Compound; Space group; Functional; Formation energy from the elements [eV/atom]; measured
Th7Rh3; P63mc; AM05; -0.53; formation enthalpy -757.3 kJ/mol (hexagonal, 298 K)
Pd3Pb; Pm-3m; hybrid DFT (HSE06); -0.45; formation enthalpy -118 kJ/mol (give or take 0.032, by direct synthesis calorimetry)